Calculated properties

## CuAlC4N4 [P-43m]
hybrid DFT (HSE06) results
volume: 20.2 Å³/atom

## hexagonal FeNi$_5$ [No. 189]
DFT (r2SCAN) results
net moment: 1.08 μB/atom

## C4H4O2 [P21]
PBEsol+D3 results
calculated band gap: 3.60 eV

## hexagonal cesium vanadium trichloride (CsVCl$_3$) [No. 194], under biaxial strain of +1.5% in the (0001) plane, other dimensions fixed
PBEsol+DMFT results
largest lasting moment of a d shell in the paramagnet: 2.917 μB
largest instantaneous moment of a d shell: 3.006 μB

## orthorhombic Fe$_5$CoPt$_6$ [No. 71]
EAM (force field) results
bulk modulus: 217 GPa

## rhombohedral Mn$_3$Sn$_2$S$_2$ [No. 166]
hybrid DFT (HSE06) results
net moment: 1.33 μB/atom

## rocksalt indium monoselenide [No. 225]
DFT (r2SCAN) results
density of states within about 0.2 eV of the Fermi level: 0.489 states/eV per atom
mean Fermi velocity: 8.343 10⁵ m/s

## cubic NbRu$_2$Al [No. 221]
DFT (PBEsol) results
volume: 14.4 Å³/atom
expt.: NbRu2Al (Fm-3m): volume = 14.43 Å³/atom (diffraction)